Within PBEsol, La3InB (Pm-3m, no. 221) (on the lattice of La3InC) is found to have a density of states within about 0.2 eV of the Fermi level of 0.948 states/eV per atom, a shear modulus (Hill average) of 29.26 GPa, a Young's modulus (Hill average) of 75.23 GPa, an elastic constant C11 of 100.6 GPa, an elastic constant C12 of 37.45 GPa and an elastic constant C44 of 27.80 GPa.

HfZrCu2Si4 (P4mm, no. 99) was studied in PBE, where its density of states within about 0.2 eV of the Fermi level equals 0.397 states/eV per atom.

Sr2RuNbO6 (P4/mmm, no. 123) (+2% uniaxial strain along [110], other dimensions held) was studied in PW91, where its density of states within about 0.2 eV of the Fermi level equals 0.239 states/eV per atom and its largest spin moment on one atom equals 0.913 μB.

Within r2SCAN, VTiSi2 (Cmmm, no. 65) (+1.5% uniaxial strain along [001]) is found to have a density of states within about 0.2 eV of the Fermi level of 0.598 states/eV per atom, an energy relative to the unstrained cell of 2.010 meV/atom and a uniaxial stress, positive in tension of 2.784 GPa.

Within PBEsol, Ca2FeVO6 (P4/mmm, no. 123) is found to have a density of states within about 0.2 eV of the Fermi level of 0.264 states/eV per atom, a spin polarisation near the Fermi level of -44.85 % and a largest spin moment on one atom of 2.223 μB.

Within LDA, TaGe (P63/mmc, no. 194) is found to have a density of states within about 0.2 eV of the Fermi level of 0.788 states/eV per atom and a mean Fermi velocity of 4.308 10⁵ m/s.

Within WC, ScNbB4 (P6/mmm, no. 191) is found to have a density of states within about 0.2 eV of the Fermi level of 0.157 states/eV per atom, a shear modulus (Hill average) of 244.4 GPa, a Young's modulus (Hill average) of 551.9 GPa, an elastic constant C11 of 618.9 GPa, an elastic constant C12 of 58.33 GPa and an elastic constant C13 of 112.5 GPa.

Cu6GaBi (P-6m2, no. 187) was studied in RPBE, where its density of states within about 0.2 eV of the Fermi level equals 0.307 states/eV per atom.

AlTaP2Cl2 (P2/m) was studied in PBEsol (remark: doubtful), where its density of states within about 0.2 eV of the Fermi level equals 0.485 states/eV per atom.

Within PBE+D3(BJ), TlVP2Br2 (P-6m2, no. 187) is found to have a density of states within about 0.2 eV of the Fermi level of 0.502 states/eV per atom.

Within LDA, ZrTiN2 (P4/mmm, no. 123) is found to have a density of states within about 0.2 eV of the Fermi level of 0.398 states/eV per atom and a mean Fermi velocity of 7.591 10⁵ m/s.

When CuF2 (P21/c) is measured, the ordered moment is 0.75 μB (for Cu, at 1.9 K, by neutron diffraction, on a powder). rutile cupric fluoride (P42/mnm, no. 136) was studied in PBE, where its density of states within about 0.2 eV of the Fermi level equals 0.780 states/eV per atom and its largest spin moment on one atom equals 0.586 μB.

Sn2GeSi (Pmm2, no. 25) (+0.5% biaxial strain in the (001) plane) was studied in r2SCAN+D3(BJ), where its density of states within about 0.2 eV of the Fermi level equals 0.033 states/eV per atom, its energy relative to the unstrained cell equals 0.423 meV/atom and its mean in-plane stress, positive in tension equals 0.502 GPa.

Zr2CO (P63/mmc, no. 194) was studied in PBEsol, where its density of states within about 0.2 eV of the Fermi level equals 0.255 states/eV per atom.

NbSn2S3Se3 (P3m1, no. 156) (at 0.5 GPa) was studied in rev-vdW-DF2, where its density of states within about 0.2 eV of the Fermi level equals 0.268 states/eV per atom.

Within LDA, MnFe2Co3 (Cmmm, no. 65) (remark: doubtful) is found to have a density of states within about 0.2 eV of the Fermi level of 0.549 states/eV per atom and a spin polarisation near the Fermi level of -1.89 %.

Within PBE+D3(BJ), BiNbSe4 (P-6m2, no. 187) (-3.6% biaxial strain in the (0001) plane, other dimensions held) is found to have a density of states within about 0.2 eV of the Fermi level of 0.848 states/eV per atom, an energy relative to the unstrained cell of 25.26 meV/atom and a mean in-plane stress, positive in tension of -4.703 GPa.

BaFe2PbO6 (P4/mmm) (-2.4% biaxial strain in the (001) plane) was studied in PBEsol, where its density of states within about 0.2 eV of the Fermi level equals 0.286 states/eV per atom, its spin polarisation near the Fermi level equals -6.12 %, its largest spin moment on one atom equals 2.713 μB and its mean in-plane stress, positive in tension equals -6.694 GPa.

HfTiNi2Si4 (Pm, no. 6) (-2% uniaxial strain along [100]) was studied in PBEsol (remark: doubtful: the k-mesh, or the interpolation on it, may be too coarse), where its density of states within about 0.2 eV of the Fermi level equals 0.578 states/eV per atom.

Within r2SCAN, Mg3Na2P2S (P4/mmm) is found to have a density of states within about 0.2 eV of the Fermi level of 0.167 states/eV per atom.

Within LDA, B11 ZrAg (P4/nmm, no. 129) is found to have a density of states within about 0.2 eV of the Fermi level of 0.543 states/eV per atom, a mean Fermi velocity of 5.154 10⁵ m/s, a shear modulus (Hill average) of 58.31 GPa, a Young's modulus (Hill average) of 153.1 GPa, an elastic constant C11 of 181.2 GPa and an elastic constant C12 of 116.4 GPa.

ZrN (P63/mmc) was studied in LDA, where its density of states within about 0.2 eV of the Fermi level equals 0.373 states/eV per atom.

Within MS2, V2OTeI2 (P4mm, no. 99) (at 4 GPa) is found to have a density of states within about 0.2 eV of the Fermi level of 0.628 states/eV per atom.

Within LDA, PtCu2 (P-3m1) is found to have a density of states within about 0.2 eV of the Fermi level of 0.356 states/eV per atom and a mean Fermi velocity of 8.215 10⁵ m/s.